Ba4SiBr4 (C2/m) was studied in HSE06, where its calculated smallest direct gap equals 0.846 eV. InTlZn3Se6 (R3) was studied in B3PW91, where its calculated smallest direct gap equals 1.714 eV. BN (Fmm2) (+4.5% shear strain between [100] and [010]) was studied in N12-SX, where its calculated smallest direct gap equals 5.954 eV and its hole mass (harmonic mean over directions) equals 0.900 m_e. In experiments on BN (hexagonal (h-BN), P63/mmc), the smallest direct gap is 6.45 eV (film, doped, 300 K, photocurrent excitation spectroscopy). Bi2O3 (P-421c) (-0.5% uniaxial strain along [110]) was studied in PBEsol, where its calculated smallest direct gap equals 1.376 eV. In experiments on unstrained Bi2O3 (β, tetragonal, P-421c), the band gap is 2.58 eV. Within DD-r2SCANH, W2Ca6N6O (R-3) (at 9 GPa) is found to have a calculated smallest direct gap of 2.675 eV and a median energy of the optical transitions of 6.729 eV. Within revM06, Bi3SbS3 (P21/m) (+1% biaxial strain in the (100) plane) is found to have a calculated smallest direct gap of 2.319 eV. PbGaAlBr6 (R3) (+1% uniaxial strain along [11-20], other dimensions held) was studied in HSE06+D3(BJ), where its calculated smallest direct gap equals 3.600 eV. Within HSE06, pyrite-type zinc peroxide (+3% uniaxial strain along [111], other dimensions held) is found to have a calculated smallest direct gap of 4.435 eV, an energy relative to the unstrained cell of 6.348 meV/atom and a uniaxial stress, positive in tension of 7.492 GPa. Hg3MgS2Se2 (R3m) was studied in HSE06, where its calculated smallest direct gap equals 0.519 eV. AlAsO4 (aluminum arsenate) (C2221) (-2% biaxial strain in the (001) plane) was studied in r²SCAN, where its calculated smallest direct gap equals 4.878 eV. Within mTASK, GeSb2Te4 (GST124) (R3m) (+2.4% uniaxial strain along [11-20], other dimensions held) is found to have a calculated smallest direct gap of 0.269 eV. Within PBEsol0, AlLaCl6 (C2) (on the lattice of YAlCl6) is found to have a calculated smallest direct gap of 6.556 eV. Within HSE06, Cs6OSe2 (P-3m1) (at 0.5 GPa) is found to have a calculated smallest direct gap of 2.967 eV and a hole mass (harmonic mean over directions) of 1.171 m_e. ordered GaTe0.5Se0.5 (P-3m1) (at 2 GPa) was studied in HSE12s, where its calculated smallest direct gap equals 1.054 eV. As measured, GaTe0.5Se0.5 (alloy, monoclinic, C2/m) has a band gap of 1.8 eV (nanostructure, photoluminescence). Within GW (G0W0@HSE06), TaOBr2I (C2/m) is found to have a calculated smallest direct gap of 3.310 eV. Within HSE06+D3(BJ), SnInS3 (C2/m) (on the lattice of InGeS3) is found to have a calculated smallest direct gap of 1.962 eV. Within r2SCAN+D3(BJ), C6H16O14 (P-1) (-1% biaxial strain in the (001) plane) is found to have a calculated smallest direct gap of 5.932 eV. C16H2Br2F10N4 (P-1) was studied in HSE06+D3, where its calculated smallest direct gap equals 2.971 eV and its hole mass (harmonic mean over directions) equals 3.493 m_e. Within MN12-SX, Ba2Ca2Zn2AsPBi2 (Cm) is found to have a calculated smallest direct gap of 0.867 eV. Within vdW-DF3-opt1, VCsN2 (Fd-3m) is found to have a calculated smallest direct gap of 0.593 eV. Within OFR2, MgPb2ZnTe4 (R3m) is found to have a calculated smallest direct gap of 0.730 eV. GeH2I2 (C2/m) was studied in HSE06, where its calculated smallest direct gap equals 3.191 eV. Within r2SCANh, C9H8BrNO2 (P-1) (at 4 GPa) is found to have a calculated smallest direct gap of 2.398 eV. Within HSE06, Sn4MgSr3Ba4 (Pm) is found to have a calculated smallest direct gap of 0.502 eV. Within PBEsol, LiCd2GaSe4 (I-42m) is found to have a calculated smallest direct gap of 1.323 eV. Within revTPSS, Al2GaScN4 (C2/m) is found to have a calculated smallest direct gap of 2.127 eV. Within r2SCAN+D3(BJ), C4H4Cl2 (P-1) (at 6 GPa) is found to have a calculated smallest direct gap of 2.040 eV. Ga2InScS6 (Imm2) was studied in r2SCANh, where its calculated smallest direct gap equals 1.141 eV. Within B3LYP, AlIn2GaP3Sb (Pm) (+1.6% biaxial strain in the (001) plane) is found to have a calculated smallest direct gap of 1.451 eV. Zn3Hg2MgTe6 (Pmm2) was studied in HSE06, where its calculated smallest direct gap equals 1.313 eV. ZnO (zinc oxide) (P3m1) was studied in BLYP, where its calculated smallest direct gap equals 0.904 eV. Measurements on ZnO (P63mc) find a band gap of 3.35 eV (300 K). GaTlCl6 (C2) was studied in HSE06+D3, where its calculated smallest direct gap equals 3.802 eV and its median energy of the optical transitions equals 9.605 eV.